DFT-r2SCAN predicts that orthorhombic BaPbO3 (barium metaplumbate) (space group #74) (+1% uniaxial strain along [100]) has a theoretical minimum vertical band gap of 0.313 eV.
rev-vdW-DF2 predicts that orthorhombic ScB2N3 (space group #38) has an electron effective mass m* of 1.02 m0.
DFT (LDA) gives hexagonal Mn2SbAs (space group #187) a volume per atom of 17 Å³ per atom.
PET-OMAD-S (machine-learned potential) gives TiSO5 (space group Pnma) (+1.6% biaxial strain in the (100) plane) a volume per atom of 14 Å³ per atom. Experimentally, unstrained TiSO5 (Pnma) has a volume of 12.95 Å³/atom (298 K, diffraction).
DFT-r2SCAN predicts that cubic La3GdPt4Bi4 (space group #215) has a largest on-site spin moment of 6.827 Bohr magnetons.
WC predicts that rhombohedral NiZn (space group #166) (started as CuPt type) has a density of states within about 0.2 eV of the Fermi energy of 0.739 states/eV per atom, an average vF of 4.347 10⁵ m/s and a total energy with respect to the CsCl structure type of 132.5 meV/atom.
rigid-ion Morse (force field) gives rhombohedral ScAlO3 (scandium aluminate) (space group #155) (+1.5% uniaxial strain along [0001]) a strain-induced change in total energy of 2.064 meV/atom and a σ (uniaxial, tension positive) of 4.388 GPa.
revPBE predicts that Li2MgSi2O6 (space group R-3) (at 12 GPa) has an orientationally averaged effective hole mass (harmonic average) of 2.079 m0.
WC gives orthorhombic Al2SeS (space group #31) (remark: doubtful) an electron effective mass m* of 1.28 m0.
DFT-PBEsol gives orthorhombic SrSc2ZrO6 (space group #26) an electron effective mass m* of 1.44 m0.
HSE06@PBE predicts that orthorhombic Pb2BiNbO6 (space group #25) has a theoretical minimum vertical band gap of 2.550 eV.
MACE-MPA-0 (machine-learned potential) predicts that BaCaZr2O6 (space group Pmm2) has a volume per atom of 15 Å³ per atom.